First-principles data

Task: estimate the PBE result for Al2Mg3Pd3 (Pmm2, orthorhombic) (at the lattice parameters of Pd3Cd3Al2).
Answer: mean nearest-neighbour distance 2.794 Å and average distance from the Mg site to its 12 nearest neighbors 2.916 Å

Q: What does PBEsol give for Al2Ca (Fd-3m, cubic) (at the lattice parameters of BaAl2)?
A: The mean nearest-neighbour distance is 3.138 Å and the average distance from the Ca site to its 16 nearest neighbors is 3.518 Å.

Task: estimate the PBEsol result for Sn2CuAg5 (Pm, monoclinic) (applied [001]–[010] shear of +3.38%).
Answer: mean nearest-neighbour distance 2.834 Å, shortest bond length from Sn to its first coordination sphere 2.810 Å and distance from Sn to its farthest first-shell neighbor 3.018 Å

Q: What does PBEsol give for Pb2GeSe3 (P-3m1) (+1.2% shear strain between [0001] and [1-100])?
A: The mean nearest-neighbour distance is 2.921 Å, the shortest bond length from Pb to its first coordination sphere is 3.018 Å and the distance from Pb to its farthest first-shell neighbor is 3.055 Å.

Task: estimate the PBEsol result for SrSnO3 (P4/mmm) (on the lattice of SrTiO3).
Answer: mean nearest-neighbour distance 2.107 Å and average distance from the Sn site to its 6 nearest neighbors 1.947 Å

Q: What does PBEsol give for Ni3CoFe4 (P4mm, tetragonal) (+2.4% equibiaxial strain in (100), other strain components zero)?
A: The mean nearest-neighbour distance is 2.437 Å, the shortest bond length from Fe to its first coordination sphere is 2.437 Å and the distance from Fe to its farthest first-shell neighbor is 2.631 Å.

Task: estimate the r2SCAN+rVV10 result for ScPbPBr2 (P-6m2) (on the lattice of ScPbPI2).
Answer: mean nearest-neighbour distance 2.846 Å and average distance from the Br site to its 3 nearest neighbors 3.087 Å

Q: What does PBE+D3(BJ) give for InS (C2/m, monoclinic) (+3% equibiaxial strain in (010), other strain components zero)?
A: The mean nearest-neighbour distance is 2.594 Å, the shortest bond length from In to its first coordination sphere is 2.594 Å and the distance from In to its farthest first-shell neighbor is 2.854 Å.

When RuZr (Pm-3m) is measured, a = 3.253 Å (diffraction).
Task: estimate the PBE result for B2 RuZr.
Answer: mean nearest-neighbour distance 2.834 Å, cell length a 3.272 Å and average distance from the Zr site to its 8 nearest neighbors 2.834 Å

Task: estimate the r2SCAN result for Ge2As2S2Te3 (Cm, monoclinic) (at the lattice parameters of Ge2Sb2S2Te3).
Answer: mean nearest-neighbour distance 2.459 Å and average distance from the As site to its 6 nearest neighbors 2.970 Å

Task: estimate the PBE result for PtTiSi2 (Pmn21, orthorhombic) (+1.5% equibiaxial strain in (001), other strain components zero).
Answer: mean nearest-neighbour distance 2.573 Å, shortest bond length from Ti to its first coordination sphere 2.637 Å and distance from Ti to its farthest first-shell neighbor 2.782 Å

Task: estimate the PBEsol result for CoZnTe2 (P-3m1) (+1.5% uniaxial strain along [11-20], other dimensions held).
Answer: mean nearest-neighbour distance 2.616 Å, shortest bond length from Te to its first coordination sphere 2.666 Å and distance from Te to its farthest first-shell neighbor 2.858 Å

Task: estimate the PBEsol result for Mo3P (I-42m) (-2.25% uniaxial strain along [001], other dimensions held).
Answer: mean nearest-neighbour distance 2.435 Å, shortest bond length from P to its first coordination sphere 2.418 Å and distance from P to its farthest first-shell neighbor 2.475 Å

Task: estimate the LDA result for CoNi3Si8 (Pmmm) (+1.12% shear strain between [001] and [100]).
Answer: mean nearest-neighbour distance 2.292 Å and shortest bond length from Si to its first coordination sphere 2.281 Å

Task: estimate the r2SCAN result for AlGaIn2P4 (Cm, monoclinic) (at the lattice parameters of In2GaAlAs4).
Answer: mean nearest-neighbour distance 2.498 Å and average distance from the P site to its 4 nearest neighbors 2.551 Å

Task: estimate the PBEsol result for ZrSrO3 (Pm-3m, cubic) (at the lattice parameters of SrRuO3).
Answer: mean nearest-neighbour distance 2.114 Å and average distance from the Zr site to its 6 nearest neighbors 1.953 Å

Task: estimate the PBEsol result for a sheet of BSb (-1% biaxial strain in its plane).
Answer: mean nearest-neighbour distance 2.115 Å, separation of the outermost nuclei along the surface normal 0.000 Å, shortest bond length from Sb to its first coordination sphere 2.115 Å and distance from Sb to its farthest first-shell neighbor 2.115 Å

Task: estimate the PBE result for Bi3Sb5 (R3m, rhombohedral) (applied [0001]–[11-20] shear of +4.5%).
Answer: mean nearest-neighbour distance 2.978 Å, shortest bond length from Bi to its first coordination sphere 3.008 Å and distance from Bi to its farthest first-shell neighbor 3.054 Å

Q: What does PBE+D3(BJ) give for ScBN2 (Cm, monoclinic) (at the lattice parameters of AlBN2)?
A: The mean nearest-neighbour distance is 1.671 Å and the avg. 1NN shell distance (Sc site) is 2.103 Å.

Task: estimate the PBEsol result for ilmenite-type MnGeO3 (uniaxial ε_[0001] = +2%, ε_⊥ = 0).
Answer: mean nearest-neighbour distance 1.936 Å, shortest bond length from O to its first coordination sphere 1.899 Å and distance from O to its farthest first-shell neighbor 2.088 Å

Q: What does PBE give for SrCaVO4 (I4mm) (+2.25% shear strain between [001] and [110])?
A: The mean nearest-neighbour distance is 2.064 Å, the shortest bond length from O to its first coordination sphere is 1.889 Å and the distance from O to its farthest first-shell neighbor is 2.080 Å.

Q: What does PBEsol give for Cd2SeTe (R-3m, rhombohedral) (uniaxial ε_[0001] = +2.4%, ε_⊥ = 0)?
A: The mean nearest-neighbour distance is 2.901 Å, the shortest bond length from Cd to its first coordination sphere is 2.864 Å and the distance from Cd to its farthest first-shell neighbor is 3.013 Å.

Task: estimate the PBEsol result for AlBiO3 (R3c) (on the lattice of ScBiO3).
Answer: mean nearest-neighbour distance 1.960 Å and average distance from the Al site to its 6 nearest neighbors 2.061 Å

Q: What does PBEsol give for AlGa2As3 (P3m1, trigonal) (+2.4% equibiaxial strain in (0001), other strain components zero)?
A: The mean nearest-neighbour distance is 2.484 Å, the shortest bond length from Ga to its first coordination sphere is 2.481 Å and the distance from Ga to its farthest first-shell neighbor is 2.512 Å.

Q: What does PBE+D3(BJ) give for Sn4Se5Te3 (P3m1, trigonal) (at the lattice parameters of W4Se5Te3)?
A: The mean nearest-neighbour distance is 2.801 Å and the average distance from the Sn site to its 6 nearest neighbors is 2.883 Å.

Task: estimate the PBE result for In4SiGe3O14 (R-3m) (-3% uniaxial strain along [1-100], other dimensions held).
Answer: mean nearest-neighbour distance 1.914 Å, shortest bond length from Ge to its first coordination sphere 1.872 Å and distance from Ge to its farthest first-shell neighbor 1.920 Å

Q: What does PBE+D3(BJ) give for Bi2Sb2Se3Te3 (Cm) (+3.38% shear strain between [001] and [010])?
A: The mean nearest-neighbour distance is 2.894 Å, the shortest bond length from Bi to its first coordination sphere is 2.910 Å and the distance from Bi to its farthest first-shell neighbor is 3.169 Å.

Task: estimate the PBEsol result for InCu2Sb (P4/mmm, tetragonal) (at the lattice parameters of Ag2InSb).
Answer: mean nearest-neighbour distance 3.059 Å and average distance from the Cu site to its 12 nearest neighbors 3.085 Å

Task: estimate the PBE result for a sheet of AuCl (remark: doubtful).
Answer: mean nearest-neighbour distance 2.365 Å, separation of the outermost nuclei along the surface normal 3.598 Å, cell length a 6.141 Å, lattice parameter b 6.212 Å and average distance from the Cl site to its 2 nearest neighbors 2.365 Å

Task: estimate the PBEsol result for Hf3Zn (Pmm2) (on the lattice of Ti3Zn).
Answer: mean nearest-neighbour distance 2.768 Å and average distance from the Hf site to its 12 nearest neighbors 2.819 Å

Q: What does PBE give for Ru3NbO8 (R-3, rhombohedral) (uniaxial ε_[1-100] = -3.6%, ε_⊥ = 0)?
A: The mean nearest-neighbour distance is 1.984 Å, the shortest bond length from Nb to its first coordination sphere is 1.997 Å and the distance from Nb to its farthest first-shell neighbor is 2.032 Å.

Task: estimate the r2SCAN result for Al3GaN4 (P-4m2, tetragonal) (-3.6% equibiaxial strain in (110), other strain components zero).
Answer: mean nearest-neighbour distance 1.853 Å, shortest bond length from Al to its first coordination sphere 1.843 Å and distance from Al to its farthest first-shell neighbor 1.850 Å